Computed values

Calculations on ordered CdSe0.5Te0.5 [P-4m2] with PBEsol yield a modulus of rigidity (Hill average) of 14.50 GPa, an E_Hill of 39.38 GPa, an elastic stiffness c11 of 71.01 GPa, an elastic stiffness c12 of 28.49 GPa and an elastic stiffness c13 of 40.46 GPa. Calculations on CdZnNCl [P3m1] with PBE+D3(BJ) (remark: doubtful) yield a modulus of rigidity (Hill average) of 4.59 GPa, an E_Hill of 13.33 GPa, an elastic stiffness c11 of 75.11 GPa, an elastic stiffness c12 of 72.30 GPa, an elastic stiffness c13 of 19.27 GPa and an elastic stiffness c33 of 61.72 GPa. Calculations on Fe4CoPdNi2 [Amm2] with EAM (force field) yield a modulus of rigidity (Hill average) of 41.14 GPa and an E_Hill of 112.4 GPa. Calculations on In2AlP3 [P3m1] with GFN1-xTB (tight binding) yield a modulus of rigidity (Hill average) of 26.45 GPa, an E_Hill of 70.19 GPa, an elastic stiffness c11 of 105.4 GPa, an elastic stiffness c12 of 52.95 GPa, an elastic stiffness c13 of 43.55 GPa and an elastic stiffness c33 of 118.1 GPa. Calculations on TiMo2NbSi4 [Pmm2] with PET-MAD-S 1.6 (machine-learned potential) yield a modulus of rigidity (Hill average) of 74.16 GPa, an E_Hill of 193.8 GPa, a Poisson's ratio from the Hill-averaged bulk and shear moduli of 0.306, a polycrystalline P-wave velocity of 6.550 km/s, a transverse elastic wave velocity in the polycrystal of 3.460 km/s and a Debye temperature derived from elastic moduli of 467.9 K. With PET-OMat-S (machine-learned potential), we obtain for Au5Sb [R32] a modulus of rigidity (Hill average) of 17.62 GPa, an E_Hill of 50.29 GPa, an elastic stiffness c11 of 132.3 GPa, an elastic stiffness c12 of 99.36 GPa, an elastic stiffness c13 of 109.1 GPa and an elastic stiffness c33 of 141.5 GPa. Calculations on HfWO4 [P4/mmm] with SevenNet-l3i5 (machine-learned potential) yield a modulus of rigidity (Hill average) of 90.70 GPa, an E_Hill of 246.1 GPa, a Poisson's ratio from the Hill-averaged bulk and shear moduli of 0.357, a polycrystalline P-wave velocity of 6.149 km/s, a transverse elastic wave velocity in the polycrystal of 2.902 km/s and a Debye temperature derived from elastic moduli of 437.8 K. Calculations on CsRbGeI6 [F-43m] with PET-OMat-S (machine-learned potential) yield a modulus of rigidity (Hill average) of 3.50 GPa, an E_Hill of 9.50 GPa, an elastic stiffness c11 of 13.32 GPa, an elastic stiffness c12 of 9.96 GPa and an elastic stiffness c44 of 5.69 GPa. Calculations on L12 PdCu3 [Pm-3m] with CHGNet 0.3.0 (machine-learned potential) yield a modulus of rigidity (Hill average) of 30.08 GPa, an E_Hill of 84.28 GPa, an elastic stiffness c11 of 161.4 GPa, an elastic stiffness c12 of 132.1 GPa, an elastic stiffness c44 of 48.52 GPa and a Poisson's ratio from the Hill-averaged bulk and shear moduli of 0.401. With SevenNet-l3i5 (machine-learned potential), we obtain for Ge5Si [P2/m] a modulus of rigidity (Hill average) of 31.77 GPa, an E_Hill of 82.65 GPa, a Poisson's ratio from the Hill-averaged bulk and shear moduli of 0.301, a HV (empirical estimate) of 4.797 GPa, a polycrystalline P-wave velocity of 4.878 km/s and a transverse elastic wave velocity in the polycrystal of 2.603 km/s. With PBEsol, we obtain for GaAl2P2As [Imm2] a modulus of rigidity (Hill average) of 45.26 GPa and an E_Hill of 114.5 GPa. With WC, we obtain for ordered HgSe0.5Te0.5 [R3m] a modulus of rigidity (Hill average) of 13.53 GPa, an E_Hill of 37.28 GPa, an elastic stiffness c33 of 78.44 GPa, an elastic stiffness c44 of 11.54 GPa, a transverse elastic wave velocity in the polycrystal of 1.312 km/s and a Debye temperature derived from elastic moduli of 138.7 K. Experiment gives Ga2O3 (R-3c) a Young's modulus of 283.4 GPa (film, (0001) face, nanoindentation). Experiment gives unstrained Ga2O3 (β, C2/m) a shear modulus of 88 GPa (298 K, Voigt average of measured single-crystal stiffnesses). With PET-MAD-S 1.6 (machine-learned potential), we obtain for Ga2O3 [R-3c] (in the unit cell of Al2O3) a modulus of rigidity (Hill average) of 136.9 GPa, an E_Hill of 368.3 GPa, an elastic stiffness c11 of 619.6 GPa, an elastic stiffness c12 of 343.4 GPa, an elastic stiffness c13 of 281.8 GPa and an elastic stiffness c33 of 537.2 GPa. With SevenNet-0 (machine-learned potential), we obtain for Sn3Se2Te [P-3m1] a modulus of rigidity (Hill average) of 18.85 GPa, an E_Hill of 48.93 GPa, an elastic stiffness c11 of 64.72 GPa, an elastic stiffness c12 of 21.05 GPa, an elastic stiffness c13 of 34.60 GPa and an elastic stiffness c33 of 53.29 GPa. Experiment gives InSb (F-43m) a shear modulus of 23 GPa (isotropic average) and a Poisson's ratio of 0.298 (isotropic average of measured elastic constants). Experiment gives InSb (zincblende, F-43m) a Young's modulus of 61.9 GPa (isotropic polycrystal average). With MACE-MPA-0 (machine-learned potential), we obtain for rock-salt InSb [Fm-3m] a modulus of rigidity (Hill average) of 18.09 GPa, an E_Hill of 47.98 GPa, an elastic stiffness c11 of 104.1 GPa, an elastic stiffness c12 of 16.93 GPa, an elastic stiffness c44 of 9.09 GPa and a Poisson's ratio from the Hill-averaged bulk and shear moduli of 0.326. With SevenNet-l3i5 (machine-learned potential), we obtain for CoNi2SO6 [R3] a modulus of rigidity (Hill average) of 44.03 GPa, an E_Hill of 116.6 GPa, an elastic stiffness c11 of 211.5 GPa, an elastic stiffness c12 of 96.04 GPa, an elastic stiffness c13 of 44.35 GPa and an elastic stiffness c33 of 206.9 GPa.